First-principles data

Formula  Symmetry  Case  Theory  Remark  Result  experiment
ScPO4  I-4  lattice fixed to that of AlPO4  PBE+D3(BJ)-ATM  -  lowest q = 0 optical phonon frequency ν_opt (minus sign if imaginary) 107.1 1/cm  -
La2PbHfO6  R-3  P = 3 GPa  DFT (r2SCAN)  -  unit-cell parameter a 6.141 Å; c 14.42 Å; density 8.036 g/cm3; mean nearest-neighbor separation 2.171 Å; minimum first-shell coordination distance d_min of O 2.077 Å; longest center-to-vertex distance in the O coordination polyhedron 2.077 Å  -
AlB3N4  Pmm2  P = 3 GPa  PBE+D3(BJ)  doubtful  hole effective mass (harmonic mean over directions) 1.129 m₀  -
TaNbP2  Fmm2  -  DFT-PBEsol  -  N(E) within ~0.4 eV of EF 0.235 states/eV per atom; total-energy difference E − E(ordered Pmm2) 0.145 meV/atom  -
GeSiO4  Cmmm  +1.2% [001] uniaxial strain  GW (G₀W₀@PBE)  -  theoretical minimum vertical band gap 5.394 eV  -
Cu4SiCO6  C2  -  HSE03  -  theoretical minimum vertical band gap 2.761 eV  -
HfPtSe4  P2/m  -  r2SCAN+rVV10  -  theoretical band gap Eg 0.21 eV  -
CdInAlO4  R3m  -  TPSS  doubtful: the differences between the cells may be largely numerical noise or rounding  hole effective mass (harmonic mean over directions) 2.899 m₀  -
Ru3NiSi8  Pmmm  -  DFT-PBE  -  enthalpy of formation -0.28 eV atom⁻¹  -
MnFe2Al  I4/mmm  P = 6 GPa  PET-OMat-S (machine-learned potential)  -  cell volume per atom 11.2 Å3/atom  -
W7Mo  C2/m  (001) in-plane biaxial strain of +1.5%  DFT-PBE  -  cell volume per atom 16.4 Å3/atom  -
B20 CrSi  -  -  DFT-PBEsol  -  cell volume per atom 11.8 Å3/atom  volume = 12.33 Å³/atom (diffraction)
MgS  P63mc  -  DFT-PBE  -  theoretical band gap Eg 3.49 eV  -
MgCdZn4O6  P2/m  (001) in-plane biaxial strain of +0.8%  DFT (r2SCAN)  doubtful  hole effective mass (harmonic mean over directions) 0.746 m₀  -
Cd2Bi  P-6m2  -  DFT (r2SCAN)  -  N(E) within ~0.2 eV of EF 0.441 states/eV per atom; mean Fermi velocity ⟨vF⟩ 9.816 10⁵ m/s  -
AuIn3  P6_3/mmc  -  DFT (LDA)  -  N(E) within ~0.2 eV of EF 0.407 states/eV per atom  -
Li2TaNbO6  C2  -  PBE0@PBE  -  theoretical band gap Eg 6.46 eV  -
ScSb3SeTe5  Pm  -  vdW-DF-C09  -  cell volume per atom 30.9 Å3/atom  -
Cd2SiGeAs4  I-4  -  PET-OMat-S (machine-learned potential)  -  cell volume per atom 25.6 Å3/atom  -
Bi3SbTe6  R3m  -2.4% biaxial strain in the (0001) plane  PBE+D3(BJ)  -  unit-cell parameter a 4.254 Å; c 61.89 Å; density 7.778 g/cm3; mean nearest-neighbor separation 3.063 Å; minimum first-shell coordination distance d_min of Te 2.995 Å; longest center-to-vertex distance in the Te coordination polyhedron 3.222 Å  -
C15 ZrMn2  -  -  WC  -  net magnetization 0.47 μB/atom  -
AuScI4  C2/m  -  DFT-PBE  doubtful: the gap is so narrow that the bands may be inverted  hole effective mass (harmonic mean over directions) 0.584 m₀  -
TaWSe4  P-3m1  (0001) in-plane biaxial strain of -0.5%  r2SCAN+D3(BJ)  -  N(E) within ~0.4 eV of EF 0.337 states/eV per atom; strain-induced change in total energy 0.818 meV/atom; average in-plane normal stress (+ tensile, − compressive) -1.175 GPa  -
MgZn4O5  I-4m2  P = 7.5 GPa  DFT (r2SCAN)  -  unit-cell parameter a 3.188 Å; c 22.26 Å; density 5.370 g/cm3; mean nearest-neighbor separation 1.941 Å; minimum first-shell coordination distance d_min of Zn 1.947 Å; longest center-to-vertex distance in the Zn coordination polyhedron 1.950 Å  -
NbRe3  Cmmm  -  TPSS  -  theoretical band gap Eg 0.00 eV  -
Ba2SrZr3O9  Cmmm  -  DFT-PBE  -  cell volume per atom 14.9 Å3/atom  -
inverse Heusler Mn2CoSi  -  -  PET-OMat-S (machine-learned potential)  -  cell volume per atom 11.1 Å3/atom  -
Ga2AlP3  I-4m2  (001) in-plane biaxial strain of -1.5%  DFT-PBE  -  cell volume per atom 20.8 Å3/atom  -
Ca2AlTaO6  P4/mmm  -  MACE-MPA-0+D3(BJ) (machine-learned potential)  -  enthalpy of formation -3.24 eV atom⁻¹  -
Al3GaS6  R3  +0.75% [0001] uniaxial strain  DFT-PBE  -  unit-cell parameter a 6.100 Å; c 16.67 Å; density 3.181 g/cm3; mean nearest-neighbor separation 2.398 Å; minimum first-shell coordination distance d_min of S 2.390 Å; longest center-to-vertex distance in the S coordination polyhedron 2.583 Å  -
ZrTi3N4  I4/mmm  -  GFN1-xTB (tight binding)  -  cell volume per atom 9.4 Å3/atom  -
Mg2PBr  P3m1  (0001) in-plane biaxial strain of -1.2%  HSE06@PBE  -  theoretical minimum vertical band gap 2.544 eV  -